[PET-OMAD-S (machine-learned potential)] hcp Mg (P63/mmc): shear modulus (VRH average) = 19.65 GPa, Hill Young's modulus EH = 49.76 GPa, elastic modulus C11 = 62.88 GPa, elastic modulus C12 = 25.17 GPa, elastic modulus C13 = 18.91 GPa, elastic modulus C33 = 67.66 GPa [observed: shear modulus 17 GPa (hcp), Young's modulus 45 GPa (hcp, 298 K), C11 58.6 GPa (single crystal), C12 25.6 GPa (single crystal, 298 K, adiabatic, ultrasonic pulse), C13 21.57 GPa (single crystal, 300 K), C33 61.7 GPa (hexagonal, single crystal, 293 K, ultrasonic)]
[DFT-PBEsol] sulvanite Cu3NbTe4: computed electronic band gap = 0.88 eV
[PET-OMAD-S (machine-learned potential)] rhombohedral Ga2NP (#160): bulk elastic modulus = 108 GPa
[DFT (r2SCAN)] tetragonal HfRuPdSi2 (#119) (remark: without LO-TO splitting): top zone-centre optical mode = 555 cm-1
[DFT (LDA)] rock-salt muriate of potash (#225): bulk elastic modulus = 24 GPa [observed: bulk modulus 17.4 GPa (rocksalt, 293 K)]
[optB86b-vdW] cubic TaW3 (#221): DOS near EF (about ±0.2 eV) = 1.396 states/eV per atom, average band velocity magnitude at EF = 3.477 10⁵ m/s
[DFT-PBEsol] rhombohedral BeZnSe2 (#160), +1% (0001) biaxial strain: shear modulus (VRH average) = 36.71 GPa, Hill Young's modulus EH = 93.17 GPa, elastic modulus C11 = 117.8 GPa, elastic modulus C12 = 40.97 GPa, elastic modulus C13 = 37.09 GPa
[DFT (r2SCAN)] trigonal TiTaN (#156): ρ(300 K) = 19.9 μΩ cm